First-principles data

* hexagonal lithium cadmium borate: DFT (r2SCAN) net magnetic moment 0.00 μB/atom
* yttrium(III) sulfide in C2/m: DFT (r2SCAN) volume 25.9 Å³/atom; vs measured: Y2S3 (P21/m): volume 23.57 Å³/atom (293 K, diffraction)
* molybdenum sulfide selenide in P-6m2: r2SCAN+D4 net magnetic moment 0.00 μB/atom
* S1 Se2 Y1 in Cmcm: r2SCAN+rVV10 least plasma energy over polarisations 0.31 eV, share of sunlight that a flat surface absorbs 35 %, plasmonic quality −ε1/ε2 at 633 nm 4.22, reflectance at 633 nm 69 %
* I1 In2 Li1 Se3 in Cm: r2SCAN+rVV10 density 4.80 g/cm³, energy above competing phases 16 meV/atom, cohesive energy 3.21 eV/atom
* Al3 Pb1 Te4 in R-3m: r2SCAN+rVV10 formation energy -0.39 eV/atom
* NaSbS2 in Cc: r2SCAN+rVV10 density 3.54 g/cm³, energy above competing phases 18 meV/atom, cohesive energy 3.31 eV/atom; vs measured: NaSbS2 (β, NaCl type, high-temperature modification, Fm-3m): density 3.6 g/cm³ (X-ray density)
* M'-type terbium tantalate: DFT (r2SCAN) mean screening shift of O 1s 1.60 eV
* AgScS2 in P63mc: r2SCAN+rVV10 net magnetic moment 0.00 μB/atom
* O3 Pb1 Rb2 in Cmc21: r2SCAN+rVV10 net magnetic moment 0.00 μB/atom
* Ca1 Cl3 In1 in R-3: r2SCAN+rVV10 formation energy -2.04 eV/atom
* Ge1 Te4 Zr1 in Cmc21: r2SCAN+rVV10 hole mass in the heaviest direction 0.84 mₑ, holes' distance to the next band at their edge 0.24 eV, electrons' least distance to the next band, among the states near their edge 0.00 eV, holes' least distance to the next band, among the states near their edge 0.14 eV, distance from the electrons' edge to the other spin's 0.00 eV, distance from the holes' edge to the other spin's 0.00 eV
* Ca2 Mg1 N1 P1 in Ima2: DFT (r2SCAN) largest coupling k² of a plate's longitudinal thickness vibration 2.4 %, largest longitudinal piezoelectric strain coefficient d 6.8 pC/N, largest longitudinal piezoelectric stress coefficient 0.86 C/m², largest longitudinal piezoelectric voltage coefficient g 29.1 mV m/N, hydrostatic piezoelectric coefficient 5.2 pC/N, largest piezoelectric shear coefficient of any cut 7.4 pC/N
* As4 Pt2 Sr1 Y3 in R3m, element: As: r2SCAN, with a core hole mean As 3d5/2 binding energy with a core hole 39.84 eV, range of the As 3d5/2 binding energies over the sites 1.85 eV
* Au1 Pd4 Se2 Tl3 in I4/mmm: DFT (r2SCAN) resistivity at 300 K of a square wire 8 nm wide in r2SCAN 104.6 μΩ cm
* Ag1 Cu1 Na4 Sb2 in C2/m: r2SCAN+rVV10 hole mass in the heaviest direction 1.22 mₑ, holes' distance to the next band at their edge 0.50 eV, electrons' least distance to the next band, among the states near their edge 0.09 eV, holes' least distance to the next band, among the states near their edge 0.19 eV, mean mass of the heavier carrier 0.56 mₑ, contrast between the electrons' and the holes' directions 10.2